First-principles data

| formula | symmetry | system | experiment | method | remark | volume per atom [A^3/atom] |
|---|---|---|---|---|---|---|
| InB3P4 | Cm | - | - | MACE-MPA-0 (machine-learned potential) | - | 14 |
| AgHSe | Aem2 | - | - | r2SCAN+D3(BJ) | - | 20 |
| KLuSe$_2$ | P$\bar{3}$m1 | - | - | mBEEF | - | 28 |
| AuLaS$_3$Sr | Cmcm | - | - | r²SCAN | - | 25 |
| AlB$_3$Ga$_2$N$_2$P$_4$ | Cm | - | - | r²SCAN | - | 13 |
| ordered Mo$_{0.8}$W$_{0.2}$ | P$\bar{1}$ | - | - | PBEsol | - | 15 |
| Li$_2$O$_6$TeTi | R3 | - | - | PBEsol | - | 11 |
| moissanite-6H (silicon carbide) | - | - | volume 10.36 Å³/atom (6-layer polytype, diffraction) | Vashishta (force field) | - | 10 |
| AtH$_4$N | Imm2 | (001) in-plane biaxial strain of +1% | - | r²SCAN | - | 17 |
| PtTa$_5$ | Cmmm | - | - | PBEsol | - | 17 |
| MoZr$_5$ | Cmmm | - | - | BEEF-vdW | - | 22 |
| ordered CdSe$_{0.25}$Te$_{0.75}$ | Amm2 | - | - | PET-OMAD-S (machine-learned potential) | - | 33 |
| GeSi4C5 | I-4 | - | - | PET-OMAD-S (machine-learned potential) | - | 11 |
| Ge$_2$PbSn$_3$ | I$\bar{4}$m2 | - | - | r2SCAN+D3(BJ) | - | 31 |
| Ag$_4$P$_2$Sr | R$\bar{3}$m | - | - | AM05 | - | 19 |
| VRu2Zn | P4/mmm | -1% uniaxial strain along [110] | - | HSE03 | - | 13 |
| AuHfPtZn | F$\bar{4}$3m | - | - | r2SCAN+SOC | - | 17 |
| SrSnO3 | Cmcm | -1.6% uniaxial strain along [100] | unstrained SrSnO3 (Pnma): volume 13.13 Å³/atom (diffraction) | PBEsol | - | 13 |
| AlCuSSe | I2$_1$2$_1$2$_1$ | - | - | SG4 | - | 20 |
| Mo$_2$Ta$_5$ | I4/mmm | - | - | OFR2 | - | 17 |
| monoclinic Cu$_2$S$_3$Si | - | - | - | r2SCAN+rVV10 | - | 17 |
| Br$_6$KPb$_2$Tl | R3 | - | - | PET-MAD-S 1.6 (machine-learned potential) | - | 39 |
| rock-salt yttrium nitride | Fm$\bar{3}$m | - | volume 14.65 Å³/atom (diffraction) | LAK | - | 15 |
| zinc-blende mercury selenide | F$\bar{4}$3m | - | volume 27.98 Å³/atom (diffraction) | r²SCAN | - | 30 |
| CsNbTe$_4$Tl$_2$ | I$\bar{4}$2m | - | - | r²SCAN | - | 41 |
| CuPt-ordered In$_{0.5}$Al$_{0.5}$P | - | external pressure of 1.5 GPa | - | PBEsol+D3(BJ) | - | 22 |
| Co$_3$Fe$_2$Mn | P4/mmm | - | - | HSE06 | - | 12 |
| copper molybdate-III | - | (010) in-plane biaxial strain of -3% | unstrained CuMoO4 (P-1): volume 11.13 Å³/atom (diffraction) | r²SCAN | not the ground state | 11 |
| lead metatantalate | C2/m | - | - | vdW-DF2 | - | 16 |
| CoTe$_5$ | P2/m | external pressure of 2 GPa | - | HSE06 | - | 27 |
| AgNb$_5$ | P4/mmm | - | - | PET-OMat-S (machine-learned potential) | - | 18 |
| AgCoLaSi$_2$ | F222 | - | - | r2SCAN+rVV10 | - | 18 |